Computed values

PBE predicts that SnZn3O4 in No. 8 has a formation energy from the elements of -1.21 eV/atom.
r2SCAN gives Y2MnCoO6 in No. 187 (remark: not the ground state) a mean density of states in a window of roughly ±0.2 eV centred on E_F of 0.369 states/eV per atom, a spin polarization ratio near the Fermi energy of -86.25 % and a maximum local spin moment of 3.170 μB.
Measurements on unstrained Ta2O5 (Pmmm) find a volume of 12.73 Å³/atom (diffraction). PET-OMat-S+D3(BJ) (machine-learned potential) predicts that Ta2O5 in No. 65 (uniaxially strained by -0.8% along [001]) has a V/N of 13.9 Å^3/atom.
PBEsol predicts that Ag9InSnBi in No. 156 (biaxially strained by +2% in the (0001) plane) has a mean density of states in a window of roughly ±0.4 eV centred on E_F of 0.342 states/eV per atom.
As measured, unstrained GaAs0.2Sb0.8 (alloy, F-43m) has a band gap of 0.68 eV (polycrystal, 300 K, optical). LAK predicts that Ga5AsSb4 in No. 123 (keeping the In5AsSb4 lattice) has a theoretical energy gap of 0.00 eV.
GFN1-xTB (tight binding) predicts that Co3NiSi8 in C2/m (+1% uniaxial strain along [010]) has a V/N of 13.9 Å^3/atom.
PBEsol predicts that a two-dimensional (2D) nanosheet of TiSe2 (keeping the HfSe2 lattice) has a conduction band minimum below the vacuum level of 5.42 eV.
LDA predicts that Li2CdPb in No. 225 (keeping the Li2CdSb lattice) (remark: doubtful) has a Fermi-surface average of v_F of 10.64 10⁵ m/s.
PBE+D3(BJ) predicts that MnPbF6 in No. 123 has a formation energy from the elements of -2.15 eV/atom.
PBE+U predicts that GdPrReB2 in No. 62 has a formation energy from the elements of -0.06 eV/atom.
PBE gives RuCo2Ni2Si10 in No. 166 (biaxially strained by -1% in the (0001) plane) a mean density of states in a window of roughly ±0.4 eV centred on E_F of 0.262 states/eV per atom, a ΔE vs. the undeformed cell of 2.870 meV per atom and an average in-plane stress (tensile positive) of -3.512 GPa.
r2SCAN predicts that Cd2TiSnO6 in No. 146 (biaxially strained by +1% in the (0001) plane) has a lattice strain Δd/d_0 of the (0001) planes of -1.055 %.
PBEsol gives CdZn3S4 in No. 38 a formation energy from the elements of -0.74 eV/atom.
PBE+D3(BJ) predicts that AlBNAs in No. 187 has a theoretical energy gap of 0.00 eV.
PET-OMat-S (machine-learned potential) predicts that CdZn5S6 in No. 8 (biaxially strained by +2.4% in the (100) plane) has a V/N of 21.7 Å^3/atom.
PET-OMat-S (machine-learned potential) predicts that Ir2NiCuAl4 in No. 65 (uniaxially strained by -1.2% along [010]) has a V/N of 13.2 Å^3/atom.
PET-OMat-S (machine-learned potential) gives WMoIrAg in Pmm2 (+1.6% uniaxial strain along [100], other dimensions held) a ΔE vs. the undeformed cell of 5.138 meV per atom and an axial stress under uniaxial loading (tensile positive) of 6.363 GPa.
PET-OMat-S (machine-learned potential) gives Nb2CSn MAX phase a lowest optical phonon frequency at Γ (imaginary shown as negative) of 69.17 cm⁻¹.
PBE gives SnSiGe2O8 in No. 2 a V/N of 10.0 Å^3/atom.
HSE06 predicts that Zr3VO8 in No. 221 (under 4 GPa pressure) has a theoretical energy gap of 0.00 eV.
PBE gives CdSiBi2 in No. 156 (remark: doubtful) a mean density of states in a window of roughly ±0.2 eV centred on E_F of 0.444 states/eV per atom.
r2SCAN predicts that CsCrCl3 in No. 194 has a magnetic moment of 0.80 μB per atom.
Experimentally, unstrained GaP (F-43m) has a volume of 20.24 Å³/atom (diffraction). r2SCAN+D4 predicts that GaP in No. 166 (biaxially strained by +1% in the (11-20) plane) has a V/N of 20.4 Å^3/atom.
PBEsol predicts that BaSrZr2O6 in Amm2 (+1.5% uniaxial strain along [010], other dimensions held) has a hole eff. mass (directional harmonic avg.) of 1.299 m₀, a ΔE vs. the undeformed cell of 2.560 meV per atom and an axial stress under uniaxial loading (tensile positive) of 4.074 GPa.
PBEsol gives CuVSe2 in No. 166 (keeping the NaVSe2 lattice) a magnetic moment of 0.50 μB per atom.
r2SCAN gives In2YAlN4 in No. 156 a theoretical E_g^dir of 1.047 eV.
optB88-vdW predicts that Ru5Co3Al8 in No. 47 has a theoretical energy gap of 0.00 eV.
HSE06 predicts that GeMn2O4 in No. 227 (remark: not the ground state) has a magnetic moment of 1.43 μB per atom.
r2SCAN predicts that MgAg2FeF7 in No. 46 has a maximum local spin moment of 4.280 μB.
MACE-MPA-0 (machine-learned potential) gives GaAlSb2 in No. 156 a bulk elastic modulus of 51 GPa.
r2SCAN predicts that NaBiTi2O6 in No. 12 (biaxially strained by +1% in the (100) plane) has a ΔE vs. the undeformed cell of 1.270 meV per atom and an average in-plane stress (tensile positive) of 1.510 GPa.
PBEsol gives Ni2Cu3 in No. 12 (uniaxially strained by -3% along [100]) a V/N of 10.8 Å^3/atom.